Computed values

crystal	symmetry	system	functional	remark	top zone-centre optical mode [cm⁻¹]	measured
monoclinic Na₂LaLuS₄	C2/m	-	MACE-MPA-0 (machine-learned potential)	without LO-TO splitting	265	-
AlPS2Te2	C2	-1.5% biaxial strain in the (001) plane	PBE+D3(BJ)	without LO-TO splitting	509	-
tetragonal Ga₃As₂Sb	I4̄m2	-	AM05	without LO-TO splitting	247	-
paraelectric LiNbO₃	R3̄c	-	PBEsol	without LO-TO splitting	873	LiNbO3 (R-3): highest zone-centre phonon = 738 cm⁻¹ (powder, Raman scattering)
trigonal Mg₃Zn₂CdS₃Se₃	P31m	+2.4% axial strain along [0001] at fixed cross-section	PBEsol	without LO-TO splitting	328	-
hexagonal Ti₄ZnGaC₂	P6̄m2	-	PET-OMat-S (machine-learned potential)	without LO-TO splitting	640	-
tetragonal Al₂SbAs	P4̄m2	-	LDA	without LO-TO splitting	362	-
rhombohedral CdHgS₂	R3m	+1% axial strain along [112̄0] at fixed cross-section	PET-MAD-S 1.6 (machine-learned potential)	without LO-TO splitting	284	-
tetragonal TlGa₂P₃	I4̄m2	-	PBE	without LO-TO splitting	336	-
cubic PbTiO₃	Pm3̄m	-	PET-OMat-S (machine-learned potential)	without LO-TO splitting	461	PbTiO3 (tetragonal, P4mm): highest zone-centre phonon = 794 cm⁻¹ (single crystal, A1(LO3) mode, Raman)
tetragonal AlGaB₂P₄	P4̄2m	-	PBEsol	without LO-TO splitting	671	-
HfZr3S8	P-43m	-	SevenNet-0+D3(BJ) (machine-learned potential)	without LO-TO splitting	340	-
SiGe	Pmma	-	LDA	without LO-TO splitting	492	Si0.5Ge0.5 (diamond-type random alloy, Fd-3m): highest zone-centre phonon = 490 cm⁻¹ (film, 300 K, Raman scattering)
hexagonal HfNbCN	P6̄m2	-	PBEsol	without LO-TO splitting	655	-
rock-salt GaN	Fm-3m	-	PBE+D2	without LO-TO splitting	234	GaN (F-43m): highest zone-centre phonon = 552 cm⁻¹
tetragonal Y₂MnNiPb₂	P4̄m2	-	PET-OMat-S (machine-learned potential)	without LO-TO splitting	207	-